DFT results

crystal & symmetry & case & experiment & functional & remark & highest Γ-point phonon frequency [cm⁻¹] \\
\hline
hexagonal SiC & P6$_{3}$/mmc, No. 194 & -2% uniaxial deformation along [11$\bar{2}$0] & unstrained SiC (3C (zinc blende), F-43m): highest zone-centre phonon 797.5 cm⁻¹ (292 K, FTIR reflectance) & DFT-LDA & without LO-TO splitting & 794 \\
orthorhombic gallium aluminum arsenide (Ga$_{3}$AlAs$_{4}$) & Amm2, No. 38 & +6.75% [100]/[010] shear strain & - & MACE-MPA-0 (machine-learned potential) & without LO-TO splitting & 333 \\
trigonal cadmium zinc telluride (CdZnTe$_{2}$) & P3m1, No. 156 & - & - & PBE+D3(BJ) & without LO-TO splitting & 176 \\
tetragonal barium strontium chloride (BaSrCl$_{4}$) & P4/mmm, No. 123 & - & - & DFT (PBEsol) & without LO-TO splitting & 200 \\